Simulation summary

triclinic Sr4GeSiB4O14 (P1) by DFT-r2SCAN => volume 12.0 Å³ per atom
orthorhombic AlZnAsSe (Pmm2) by DFT-r2SCAN => volume 22.8 Å³ per atom
tetragonal CdMg2As2 (I4_1/acd) by DFT-r2SCAN => volume 24.4 Å³ per atom
NiAs-type SnPt by DFT-r2SCAN => volume 20.3 Å³ per atom; vs experiment: volume = 19.81 Å³/atom (diffraction)
NbNi4Zn (F-43m) by DFT-r2SCAN => volume 12.1 Å³ per atom
orthorhombic GaSCl (Pbca) by DFT-HSE06 => volume 28.5 Å³ per atom
rhombohedral TiHfMg2N4 (R-3m) by DFT-PBEsol => volume 10.4 Å³ per atom
CsZnInAs2 (Cccm) by HSE06+D3 => volume 26.6 Å³ per atom
orthorhombic Ni8Bi8O23 (Pmn2_1) by DFT-r2SCAN => volume 12.6 Å³ per atom
orthorhombic Sr6Ge5N2 (Pmmn) by r²SCAN+rVV10 => volume 25.0 Å³ per atom
tetragonal Ga5Pt (I4/mcm) by DFT-r2SCAN => volume 17.1 Å³ per atom
monoclinic Mg3CuRbTe4 (Pm) by HSEsol => volume 35.3 Å³ per atom
triclinic V2PdZn2O8 (P-1) by DFT-r2SCAN => volume 12.5 Å³ per atom
orthorhombic Mg3Y4Li (Pmmm) by r²SCAN+rVV10 => volume 27.3 Å³ per atom
rhombohedral Ga2CaTe4 (R-3m) by HSE06+D3 => volume 31.0 Å³ per atom
trigonal ScAgS2 (P-3m1) by r²SCAN+rVV10 => volume 19.0 Å³ per atom